* ordered W0.5Mo0.5Rh (P4/mmm): SOGGA (remark: without LO-TO splitting) highest Γ-point phonon frequency 227 cm⁻¹
* SrAsH (P21/m), (010) in-plane biaxial strain of -1.6%: HSE06 (remark: without LO-TO splitting) highest Γ-point phonon frequency 1999 cm⁻¹
* CsLi2P (Pmmn): GGA-PBEsol (remark: doubtful) hole conductivity effective mass (directional harmonic mean) 0.525 m_e
* ordered In0.5GaAl0.5O3 (R-3), under 2.5 GPa pressure: GGA-PBEsol volume 10.4 Å³ per atom
* CoRh3O8 (R-3m): rVV10 volume 11.4 Å³ per atom
* A15 Ta3Au, +0.5% axial strain in the [001] direction: MACE-MPA-0 (machine-learned potential) lowest zone-centre optic mode frequency (negative when imaginary) 52.57 cm⁻¹
* Zr2N2Se (P63/mmc), +1% biaxial strain parallel to (0001), zero out-of-plane strain: HISS (remark: without LO-TO splitting) highest Γ-point phonon frequency 701 cm⁻¹
* Ca2Zn3STe4 (R3m): r2SCAN-L hole conductivity effective mass (directional harmonic mean) 0.396 m_e
* W4AlGe (I422): RPA@r2SCAN ΔEf 0.20 eV atom⁻¹
* ScSi2 (Cmcm): MS-PBEl calculated energy gap 0.00 eV
* Li5HF4 (R-3m): PET-MAD-S 1.6 (machine-learned potential) lowest zone-centre optic mode frequency (negative when imaginary) 110.9 cm⁻¹
* ordered W0.5Mo0.5Si (Imm2): HSE06 lowest zone-centre optic mode frequency (negative when imaginary) 126.5 cm⁻¹
* CsSnSb (R3m): HSE06 calculated direct band gap 0.623 eV
* L12 Pt3Cd: OFR2 volume 15.9 Å³ per atom
* Pd2GeSi (Pmc21): r²SCAN ρ 8.422 g/cm^3, average nearest-neighbor distance 2.456 Å, unit-cell edge length a 3.532 Å, b-axis length 6.201 Å, c lattice constant 5.646 Å, average Pd-site bond length (10 nearest neighbors) 2.702 Å
* K2PtS2 (Cmc21): GGA-PBEsol volume 24.3 Å³ per atom; vs expt.: K2PtS2 (Immm): volume = 23.82 Å³/atom (diffraction)